rVV10 run on Pb2VO2(SeO3)2Cl (space group P21) finished: V/N = 16.1 Å³ per atom [experiment: volume 15.75 Å³/atom (293 K, diffraction)]
DFT (PBE) run on Ga2Y (space group P6/mmm) finished: V/N = 21.1 Å³ per atom [experiment: volume 21.05 Å³/atom (diffraction)]
r2SCANh run on Os2Sc (space group P6_3/mmc) finished: V/N = 16.4 Å³ per atom
HSEsol run on brownmillerite-type Co2O5Sr2 (space group Ima2) finished: V/N = 12.9 Å³ per atom [experiment: volume 13.36 Å³/atom (diffraction)]